First-principles data

rhombohedral C$_2$MoTi (R-3m); WC; density of states within about 0.2 eV of the Fermi level: 0.336 states/eV per atom; mean Fermi velocity: 5.240 10⁵ m/s
rhombohedral Cd$_5$SSe$_4$ (R3m), (001) plane strained biaxially by +3%, remaining dimensions unchanged; DFT (PBE); mean electron effective mass: 0.06 electron masses
LiBaB3S6 (Cc), +2% biaxial strain in the (001) plane; DFT (PBE) (remark: doubtful); hole mass (harmonic mean over directions): 1.779 m_e
SrFeCO2 (P4/mmm), -1.5% uniaxial strain along [001]; SevenNet-0 (machine-learned potential); volume: 11.7 Å³ per atom
CoAgCu2 (P4/mmm), at 7.5 GPa; DFT (PBEsol); density of states within about 0.2 eV of the Fermi level: 0.813 states/eV per atom; spin polarisation near the Fermi level: -67.26 %; largest spin moment on one atom: 1.572 μB
monoclinic Ag$_4$O$_4$PbSr (C2); DFT (PBE); volume: 19.1 Å³ per atom
orthorhombic CCsNS (Pnma); mBJ; theoretical smallest direct gap: 5.254 eV
trigonal S$_4$SiSn (P3m1); r2SCAN+D3(BJ); density: 3.710 g/cm³; mean distance to the nearest neighbour: 2.442 Å; lattice constant a: 3.465 Å; lattice constant c: 11.84 Å; mean distance from the Si site to its 6 nearest neighbours: 2.367 Å
AlInO3 (R3c), -1.6% biaxial strain in the (0001) plane; DFT (PBEsol); lattice constant a: 5.068 Å; lattice constant c: 13.50 Å; density: 6.298 g/cm³; mean distance to the nearest neighbour: 1.919 Å; shortest distance from In to its first shell of neighbours: 2.087 Å; longest distance from In to its first shell of neighbours: 2.271 Å
CuAc4HgGe2 (R-3m); PET-OMat-S (machine-learned potential) (remark: without LO-TO splitting); highest zone-center phonon frequency: 120 cm⁻¹
rh-In$_2$O$_3$, -1.5% [0001] uniaxial strain; DFT (PBEsol); volume: 12.6 Å³ per atom [measured: unstrained In2O3 (R-3c): volume = 12.61 Å³/atom (diffraction)]
monoclinic GeN$_4$Si$_2$ (Cc), biaxially strained by -2% in the (001) plane; GFN1-xTB (tight binding); mean electron effective mass: 0.72 electron masses
MnRh2O4 (Fd-3m), +1.2% biaxial strain in the (001) plane; CHGNet 0.3.0 (machine-learned potential); volume: 12.0 Å³ per atom
PbSi4Ge5 (I-4m2); GFN1-xTB (tight binding); volume: 24.7 Å³ per atom
InScSeTe$_2$, isolated sheet; DFT (PBE); ionization potential: 5.18 eV
hcp Ni (P6$_3$/mmc), at 4.5 GPa; DFT (r2SCAN); net magnetic moment: 0.72 μB per atom [measured: Ni (fcc, Fm-3m) at ambient pressure: saturation moment per atom = 0.6 μB]
cubic P$_2$Zn$_3$ (Pn-3m), at 1.5 GPa; PBE+D3(BJ); theoretical band gap: 0.00 eV [measured: P2Zn3 (P42/nmc) at ambient pressure: band gap = 1.5 eV]
tetragonal N$_5$Ti$_4$Zr (I4/m), -1.5% [100] uniaxial strain; MACE-MPA-0 (machine-learned potential); volume: 10.1 Å³ per atom
rhombohedral N$_2$SiZn (R3m); hybrid DFT (HSE06); theoretical smallest direct gap: 1.960 eV
Ti2Ru4IrAl3 (P4mm); LAK (remark: doubtful: it includes the strain energy of another functional's geometry); formation energy: -0.91 eV per atom
cubic Na$_3$SbSe$_4$, biaxially strained by +2.4% in the (001) plane; hybrid DFT (HSE06); theoretical band gap: 1.90 eV
rhombohedral ClCu$_3$S$_3$Te (R3m), biaxially strained by +0.5% in the (11-20) plane; DFT (PBE); strain normal to the (11-20) plane: -0.404 %
WMoN2 (Imm2), +1% uniaxial strain along [010]; DFT (PBEsol); volume: 9.9 Å³ per atom
rhombohedral Al$_2$BaO$_6$Ti (R32); DFT (PBE); theoretical band gap: 1.57 eV